B2 LuPd: theory against experiment

Lattice constant a
- calculated, LAK: 3.478 Å
- calculated, r²SCAN: 3.423 Å
- calculated, AM05: 3.396 Å
- calculated, PBEsol: 3.392 Å
- calculated, rev-vdW-DF2: 3.415 Å
- calculated, HSE06: 3.442 Å
- calculated, rVV10: 3.459 Å
- calculated, PBE: 3.446 Å
- calculated, LDA: 3.348 Å
- calculated, RPBE: 3.483 Å
- calculated, r²SCAN0: 3.424 Å
- calculated, optB88-vdW: 3.429 Å
- calculated, BEEF-vdW: 3.469 Å
- calculated, revPBE+D3: 3.385 Å
- expt.: 3.415 Å (CsCl type)
- expt.: 3.422 Å (diffraction)

Volume
- calculated, r²SCAN+D3: 19.57 Å³/atom
- calculated, rev-vdW-DF2: 19.92 Å³/atom
- calculated, PET-OMAD-S (machine-learned potential): 19.57 Å³/atom
- calculated, PBE0: 20.38 Å³/atom
- calculated, B3LYP: 21.08 Å³/atom
- calculated, vdW-DF2: 21.9 Å³/atom
- calculated, LDA: 18.77 Å³/atom
- calculated, PBE: 20.46 Å³/atom
- calculated, MACE-MPA-0 (a learned potential that was trained on PBE), at its own relaxed structure and not DFT's: 20.38 Å³/atom
- calculated, PET-OMATPES (a learned potential that was trained on r²SCAN), at its own relaxed structure and not DFT's: 19.78 Å³/atom
- calculated, HSE06: 20.39 Å³/atom
- calculated, LAK: 21.03 Å³/atom
- calculated, r²SCAN: 19.93 Å³/atom
- calculated, PBEsol: 19.46 Å³/atom
- expt.: 20.04 Å³/atom (diffraction)